DFT results

HSE06 gives ordered SrZr₀.₅Ti₀.₅O₃ (I4/m) a theoretical band gap of 4.2 eV. HSE06 predicts that FeRbSe₂ (C2/c) has a theoretical band gap of 2.0 eV. r²SCAN+U gives AgNiSO₄F (P1̄) a bulk over shear modulus of 2.38, a longitudinal sound speed of 4.49 km/s, a transverse sound speed of 2.33 km/s, a mean sound speed of 2.61 km/s, a Debye temperature of 342 K and a minimum lattice thermal conductivity of 0.99 W/(m K). r²SCAN+rVV10 gives ZnSr₂SbAs (Cmc2₁) a bulk over shear modulus of 1.42, a longitudinal sound speed of 3.99 km/s, a transverse sound speed of 2.40 km/s, a mean sound speed of 2.66 km/s, a Debye temperature of 256 K and a minimum lattice thermal conductivity of 0.51 W/(m K). r2SCAN predicts that Rh₃FeMn₂ (P4/mmm) has a colour CIELAB (L*) of 81, a colour CIELAB (a*) of -2, a colour CIELAB (b*) of 2 and a colour CIELAB (C*) of 3. r2SCAN gives BiSn₂In₈ (C2/m) a volume of 28 Å³ per atom. r2SCAN predicts that Ru₅Nb₂TiB₂ (P4/mbm) has an elastic constant (C11) of 478 GPa, an elastic constant (C12) of 198 GPa, an elastic constant (C13) of 160 GPa, an elastic constant (C33) of 522 GPa, an elastic constant (C44) of 151 GPa and an elastic constant (C66) of 169 GPa. r2SCAN gives AuZr₃N (Cmcm) a volume of 18 Å³ per atom. r2SCAN gives Au₂Co₃Ta₂ (R3̄m) (remark: metallic, and in good metals electrons carry most of the heat) a bulk over shear modulus of 2.69, a longitudinal sound speed of 4.21 km/s, a transverse sound speed of 2.10 km/s, a mean sound speed of 2.36 km/s, a Debye temperature of 284 K and a minimum lattice thermal conductivity of 0.77 W/(m K). r2SCAN gives VTiC₂ (P6₃/mmc) a Curie temperature of 202 K, a mean field temperature of 279 K, a Curie Weiss temperature of 279 K and a magnon bandwidth of 338 meV. r2SCAN predicts that Mn₂CoSe₄ (C2/m) has a mean Bader basin volume (Co) of 11.2 Å³, a mean Bader basin volume (Mn) of 11.1 Å³ and a mean Bader basin volume (Se) of 24.7 Å³. r²SCAN shifted to the HSE06 gap predicts that ScHSe (P6̄m2) has a refractive index at long wavelengths of 3.20, an electronic permittivity of 10.3, a refractive index at 589 nm of 3.55, a birefringence at long wavelengths of 0.013, a birefringence at 589 nm of 0.164 and an onset of direct absorption at 1 per μm of 1.49 eV. r²SCAN+rVV10 predicts that Fr2FeS2 (Ibam) has a magnetic moment of 0.8 μB per atom. r²SCAN+rVV10 gives Ca3PuBr8 (R-3m) an effective density of valence states at 300 K of 1.5e+21 per cm³ and a distance to the next valence band of its spin of 0.00 eV. r2SCAN predicts that IrPt₃O₈ (P6₃mc) has a magnetic moment of 0.0 μB per atom. r2SCAN predicts that CuTiZr (I4mm) has a resistivity times mean free path along worst axis of 26.9 ×10⁻¹⁶ Ω m². r²SCAN shifted to the HSE06 gap gives Li3Mg2USe6 (C2/m) a refractive index at 589 nm (nearly perpendicular to the ab plane) of 2.82, a refractive index at 589 nm (at 31° from a) of 2.95 and a refractive index at 589 nm (at 31° from b) of 2.97. r²SCAN+rVV10 predicts that C14H9CuN6S (P-1) has a bulk modulus of 18 GPa. r2SCAN gives Ti2Fe2IrPdAl2 (P-4m2) a states at Fermi level with spin-orbit coupling of 0.34 per eV per atom. r²SCAN+rVV10 predicts that PbCl₃ (Pmmn) has a volume of 27 Å³ per atom. r²SCAN+rVV10 gives C₁₁H₁₂Cl₃N₂O₂PS (P1̄) a mean Bader charge (Cl) of -0.20 e. r²SCAN+U predicts that NaPu4Cl10 (I4/m) has a states at the Fermi level per eV per atom of its element (Pu 6d) of 0.027, a states at the Fermi level per eV per atom of its element (Pu 5f) of 2.96 and a states at the Fermi level per eV per atom of its element (Cl 3p) of 0.022. r²SCAN+rVV10 gives Y₂BaCl₈ (C2/c) a mean Bader charge (Ba) of 1.63 e, a mean Bader charge (Y) of 2.18 e and a mean Bader charge (Cl) of -0.75 e. r2SCAN predicts that SnAuMgSc (Pmmm) has a mean Bader charge (Sc) of 1.48 e, a mean Bader charge (Mg) of 1.54 e, a mean Bader charge (Au) of -1.83 e and a mean Bader charge (Sn) of -1.19 e. r²SCAN+rVV10 gives Ag₈BaTe₆ (R3̄) a field gradient Vzz (Ba) of -3.90 ×10²¹ V/m², a field gradient's asymmetry (Ba) of 0.00, a quadrupole coupling size (Ba) of 22.3 MHz, a highest NQR line (Ba) of 11.1 MHz, a field gradient Vzz (Te) of -17.7 ×10²¹ V/m² and a field gradient's asymmetry (Te) of 0.25. r2SCAN predicts that TlY(AsO4)2 (I-4m2) has an electrons per atom (filled shells, As 4s) of 0.5, a band centre from the valence band top (filled shells, As 4s) of -7.88 eV, an electrons per atom (filled shells, As 4p) of 1.2, a band centre from the valence band top (filled shells, As 4p) of -4.19 eV, an electrons per atom (filled shells, O 2p) of 4.9 and a band centre from the valence band top (filled shells, O 2p) of -1.95 eV. r2SCAN gives GaPtGe (F4̄3m) a states at the Fermi level per eV per atom of its element (Pt 5d) of 0.15, a states at the Fermi level per eV per atom of its element (Ga 4s) of 0.051, a states at the Fermi level per eV per atom of its element (Ga 4p) of 0.25, a states at the Fermi level per eV per atom of its element (Ge 4s) of 0.044 and a states at the Fermi level per eV per atom of its element (Ge 4p) of 0.38. r2SCAN gives La₅Si₃O (P6₃/mcm) an electrons per atom (filled shells, La 5d) of 1.9, a band centre from the Fermi level (filled shells, La 5d) of -2.16 eV, an electrons per atom (filled shells, La 4f) of 0.2, a band centre from the Fermi level (filled shells, La 4f) of -1.64 eV, an electrons per atom (filled shells, Si 3p) of 3.0 and a band centre from the Fermi level (filled shells, Si 3p) of -1.55 eV. r2SCAN gives CuInS₂ (copper indium sulfide) (R3m) a volume of 21 Å³ per atom. Experiment gives CuInS2 (I-42d) a volume of 21.04 Å³/atom (diffraction). r2SCAN predicts that Ba4Pd2Au (I-42d) has a nearest neighbours (Ba–Pd) of 3.16 Å and a nearest neighbours (Ba–Au) of 3.27 Å. r²SCAN+rVV10 gives Cs2KSnBr6 (I4/m) a nearest neighbours (Sn–Br) of 2.75 Å, a nearest neighbours (K–Br) of 3.11 Å and a nearest neighbours (Cs–Br) of 3.66 Å. r2SCAN predicts that Ga₃Pt₄La₂As (P4̄m2) has a unscreened plasma energy of free electrons of 4.06 eV, a least unscreened plasma energy over polarisations of 1.75 eV, a lowest plasmon of 12.67 eV, a plasmonic quality −ε1/ε2 at 633 nm of 0.28, a sunlight absorbed by an opaque piece of 40 % and a daylight through a 10 nm film of 32 %.